Calculated properties

Crystal; Space group; Functional; Remark; Cell volume per atom [Å³ per atom]; measured
MgO; Cm; rigid-ion Morse (force field); -; 12.1; MgO (Fm-3m): volume = 9.34 Å³/atom (diffraction)
GaO; Immm; DFT (PBEsol); -; 13.4; -
Ti4Cu2AlPt3; Amm2; EAM (force field); -; 15.3; -
Ag4SiO4; P42/n; DFT (PBEsol); doubtful: it relaxed to a cell whose proportions differ from the given one's by over 8%; 14.1; volume = 14.75 Å³/atom (diffraction)
Be2Mg4Te3Se2S; Cm; r2SCAN meta-GGA; -; 25.8; -
LuCu2O4; I4_1/a; MACE-MPA-0 (machine-learned potential); -; 10.7; -
Ti3In2; R-3m; PET-OMat-S (machine-learned potential); -; 19.1; -
ordered Nb3In0.5Ga0.5; Pm-3; r2SCAN meta-GGA; -; 17.9; -